Simulation summary

rVV10 gives USeO5 (P21/m) a V/N of 15.3 Å³/atom. As measured, it has a volume of 15.22 Å³/atom (diffraction).
PET-MAD-S 1.6 (machine-learned potential) predicts that RbLiCdS2 (F222) has a V/N of 24.4 Å³/atom.